sodium calcium lutetium fluoride (NaCaLuF6) (P3) | r2SCAN | lattice constant a: 5.930 Å | lattice constant c: 3.494 Å | density: 5.495 g/cm³ | mean distance to the nearest neighbour: 2.274 Å
scandium aluminum nitride (Sc6AlN7) (Immm), +1.6% biaxial strain in the (001) plane | HSE06 | lattice constant a: 3.177 Å | lattice constant b: 4.531 Å | lattice constant c: 21.75 Å | density: 4.187 g/cm³ | mean distance to the nearest neighbour: 2.204 Å | shortest distance from N to its first shell of neighbours: 2.139 Å
ottemannite Sn2S3, -1% biaxial strain in the (001) plane | r2SCAN+rVV10 | lattice constant a: 8.882 Å | lattice constant b: 3.722 Å | lattice constant c: 14.24 Å | density: 4.708 g/cm³ | mean distance to the nearest neighbour: 2.558 Å | shortest distance from Sn to its first shell of neighbours: 2.513 Å [observed: Sn2S3 (Pnma): a = 8.864, b = 3.747, c = 14.02 Å (diffraction, on the paper's own axes); unstrained Sn2S3 (ottemannite, Pnma): density 4.806 g/cm³ (calculated from X-ray cell)]
As2Se3 (P-3m1), at 2 GPa | HSE06+D3 | lattice constant a: 3.702 Å | lattice constant c: 9.279 Å | density: 5.831 g/cm³ | mean distance to the nearest neighbour: 2.616 Å | shortest distance from Se to its first shell of neighbours: 2.582 Å | longest distance from Se to its first shell of neighbours: 2.750 Å [observed: As2Se3 (amorphous) at ambient pressure: density 4.6 g/cm³]
indium aluminum antimonide (InAlSb2) (P-4m2) | HSE06 | lattice constant a: 4.493 Å | lattice constant c: 12.71 Å | density: 4.987 g/cm³ | mean distance to the nearest neighbour: 2.735 Å | shortest distance from Al to its first shell of neighbours: 2.691 Å | longest distance from Al to its first shell of neighbours: 2.701 Å
silver copper scandium selenide (AgCuSc2Se4) (I-42m), -0.75% uniaxial strain along [001] | r2SCAN | lattice constant a: 6.029 Å | lattice constant c: 11.32 Å | density: 4.658 g/cm³ | mean distance to the nearest neighbour: 2.495 Å | shortest distance from Sc to its first shell of neighbours: 2.577 Å | longest distance from Sc to its first shell of neighbours: 2.577 Å
In7PAs6 (R3m), +1% uniaxial strain along [11-20] | r2SCAN | lattice constant a: 4.299 Å | lattice constant c: 73.56 Å | density: 5.398 g/cm³ | mean distance to the nearest neighbour: 2.626 Å | shortest distance from In to its first shell of neighbours: 2.565 Å | longest distance from In to its first shell of neighbours: 2.646 Å
NaICl2 (C2/c), -1% biaxial strain in the (001) plane | HSE06 | lattice constant a: 14.97 Å | lattice constant b: 4.266 Å | lattice constant c: 8.181 Å | density: 2.893 g/cm³ | mean distance to the nearest neighbour: 2.613 Å | shortest distance from Na to its first shell of neighbours: 2.781 Å
SnGe3C2 (P3m1), +1.6% biaxial strain in the (0001) plane | r2SCAN | lattice constant a: 3.667 Å | lattice constant c: 8.980 Å | density: 5.725 g/cm³ | mean distance to the nearest neighbour: 2.062 Å | shortest distance from Sn to its first shell of neighbours: 2.240 Å | longest distance from Sn to its first shell of neighbours: 2.240 Å
calcium selenide (CaSe2) (I4/mcm) | HSE06 | lattice constant a: 6.254 Å | lattice constant c: 7.540 Å | density: 4.460 g/cm³ | mean distance to the nearest neighbour: 2.614 Å
BiTeF (P3m1), -0.8% uniaxial strain along [11-20] | HSE06+D3 | lattice constant a: 4.159 Å | lattice constant c: 5.236 Å | density: 7.561 g/cm³ | mean distance to the nearest neighbour: 2.678 Å | shortest distance from F to its first shell of neighbours: 2.526 Å | longest distance from F to its first shell of neighbours: 2.540 Å
RhK2O2F (P-3m1) | r2SCAN | lattice constant a: 3.262 Å | lattice constant c: 9.040 Å | density: 4.625 g/cm³ | mean distance to the nearest neighbour: 2.327 Å
gallium aluminum nitride (Ga2Al3N5) (R3m), at 2 GPa | r2SCAN | lattice constant a: 3.117 Å | lattice constant c: 38.19 Å | density: 4.501 g/cm³ | mean distance to the nearest neighbour: 1.893 Å | shortest distance from Al to its first shell of neighbours: 1.876 Å | longest distance from Al to its first shell of neighbours: 1.901 Å
AlIn3P3As (Amm2), +1.2% biaxial strain in the (010) plane | r2SCAN | lattice constant a: 4.190 Å | lattice constant b: 8.193 Å | lattice constant c: 11.83 Å | density: 4.410 g/cm³ | mean distance to the nearest neighbour: 2.482 Å | shortest distance from Al to its first shell of neighbours: 2.397 Å
iridium manganese telluride (IrMnTe4) (P2/m) | r2SCAN+rVV10 | lattice constant a: 5.601 Å | lattice constant b: 3.974 Å | lattice constant c: 6.833 Å | density: 8.270 g/cm³ | mean distance to the nearest neighbour: 2.666 Å | β of the conventional cell: 90.44 °
In2LiSbTe2 (I-4m2), -0.75% biaxial strain in the (110) plane | HSE06 | lattice constant a: 4.561 Å | lattice constant c: 19.33 Å | density: 5.067 g/cm³ | mean distance to the nearest neighbour: 2.776 Å | shortest distance from Li to its first shell of neighbours: 2.743 Å | longest distance from Li to its first shell of neighbours: 2.743 Å
tetragonal TiPbO3 | HSE06 | lattice constant a: 3.808 Å | lattice constant c: 4.682 Å | density: 7.413 g/cm³ | mean distance to the nearest neighbour: 1.966 Å [observed: a = 3.902, c = 4.156 Å (tetragonal perovskite, single crystal, 298 K, neutron diffraction), density 7.95 g/cm³ (tetragonal, single crystal, 293 K)]
Mo2W2Si7Ge (I4mm) | r2SCAN | lattice constant a: 4.556 Å | lattice constant c: 15.71 Å | density: 8.438 g/cm³ | mean distance to the nearest neighbour: 2.591 Å | shortest distance from Ge to its first shell of neighbours: 2.612 Å | longest distance from Ge to its first shell of neighbours: 2.662 Å
bismuth copper oxide (BiCuO4) (Cmmm), -0.5% biaxial strain in the (001) plane | r2SCAN | lattice constant a: 6.482 Å | lattice constant b: 6.502 Å | lattice constant c: 3.300 Å | density: 8.035 g/cm³ | mean distance to the nearest neighbour: 1.961 Å | shortest distance from O to its first shell of neighbours: 1.880 Å
GeSi3 (P-3m1) | PBEsol | lattice constant a: 3.863 Å | lattice constant c: 12.77 Å | density: 3.159 g/cm³ | mean distance to the nearest neighbour: 2.367 Å
Tl2SeI4 (I4/mmm) | r2SCAN | lattice constant a: 8.123 Å | lattice constant c: 8.997 Å | density: 5.569 g/cm³ | mean distance to the nearest neighbour: 3.057 Å
AuGeTe4 (C2/m), -1.2% biaxial strain in the (010) plane | PBEsol | lattice constant a: 12.48 Å | lattice constant b: 4.229 Å | lattice constant c: 7.000 Å | density: 8.419 g/cm³ | mean distance to the nearest neighbour: 2.795 Å | shortest distance from Te to its first shell of neighbours: 2.757 Å
lithium hafnium chloride (Li2HfCl6) (R-3), -2% uniaxial strain along [11-20] | HSE06+D3 | lattice constant a: 6.309 Å | lattice constant c: 18.00 Å | density: 3.295 g/cm³ | mean distance to the nearest neighbour: 2.456 Å | shortest distance from Cl to its first shell of neighbours: 2.435 Å | longest distance from Cl to its first shell of neighbours: 2.563 Å
Ga2In3P4As (Imm2), -0.5% biaxial strain in the (001) plane | HSE06 | lattice constant a: 4.043 Å | lattice constant b: 4.053 Å | lattice constant c: 29.15 Å | density: 4.747 g/cm³ | mean distance to the nearest neighbour: 2.462 Å | shortest distance from In to its first shell of neighbours: 2.532 Å
CaLa2Zn (P4/mmm) | PBEsol | lattice constant a: 3.811 Å | lattice constant c: 8.649 Å | density: 5.068 g/cm³ | mean distance to the nearest neighbour: 3.318 Å
MnFe2Co3 intermetallic (P4/mmm), +2.4% biaxial strain in the (110) plane | r2SCAN | lattice constant a: 2.856 Å | lattice constant c: 8.761 Å | density: 7.985 g/cm³ | mean distance to the nearest neighbour: 2.438 Å | shortest distance from Co to its first shell of neighbours: 2.413 Å | longest distance from Co to its first shell of neighbours: 3.092 Å
Zn4Mg4S5Se3 (P3m1) | r2SCAN | lattice constant a: 3.976 Å | lattice constant c: 26.09 Å | density: 3.515 g/cm³ | mean distance to the nearest neighbour: 2.406 Å
iron cobalt aluminum carbide (FeCo2AlC) (P4/mmm) | r2SCAN | lattice constant a: 3.758 Å | lattice constant c: 3.726 Å | density: 6.711 g/cm³ | mean distance to the nearest neighbour: 2.026 Å | mean distance from Al to its 12 nearest neighbours: 2.650 Å
Al3PAs2 (P3m1), +2.4% biaxial strain in the (0001) plane | r2SCAN | lattice constant a: 4.060 Å | lattice constant c: 9.605 Å | density: 3.170 g/cm³ | mean distance to the nearest neighbour: 2.429 Å | shortest distance from As to its first shell of neighbours: 2.458 Å | longest distance from As to its first shell of neighbours: 2.478 Å
W2VCN2 (C2), at 15 GPa | r2SCAN | lattice constant a: 6.175 Å | lattice constant b: 4.863 Å | lattice constant c: 3.922 Å | density: 13.53 g/cm³ | mean distance to the nearest neighbour: 2.109 Å | shortest distance from C to its first shell of neighbours: 2.113 Å
15R-ZnS (R3m), +2.4% uniaxial strain along [11-20] | r2SCAN | lattice constant a: 3.803 Å | lattice constant c: 46.60 Å | density: 4.092 g/cm³ | mean distance to the nearest neighbour: 2.335 Å | shortest distance from S to its first shell of neighbours: 2.334 Å | longest distance from S to its first shell of neighbours: 2.348 Å [observed: unstrained ZnS (15R, R3m): a = 3.822, c = 46.79 Å (hexagonal axes); unstrained ZnS (phase not stated): density 4.079 g/cm³ (300 K)]
MgAgAl4 intermetallic (C2/m), +1.6% biaxial strain in the (001) plane | r2SCAN | lattice constant a: 5.067 Å | lattice constant b: 8.816 Å | lattice constant c: 4.955 Å | density: 3.838 g/cm³ | mean distance to the nearest neighbour: 2.846 Å | shortest distance from Al to its first shell of neighbours: 2.837 Å